Q: What does SevenNet-0 (machine-learned potential) give for Y2CdMgAs2O2 (P-4m2)?
A: The V/N is 19 Å3/atom.

Task: estimate the r²SCAN+rVV10 result for TiCo2Al5 (P2/m, No. 10).
Answer: V/N 14 Å3/atom

In experiments on LiVSi2O6 (C2/c), the volume is 10.33 Å³/atom (293 K, diffraction).
Task: estimate the CHGNet 0.3.0 (machine-learned potential) result for LiVSi2O6 clinopyroxene (C2/c, No. 15).
Answer: V/N 11 Å3/atom

Q: What does MS-PBEl give for CdTa2O6 (cadmium metatantalate) (C2/m, No. 12)?
A: The V/N is 14 Å3/atom.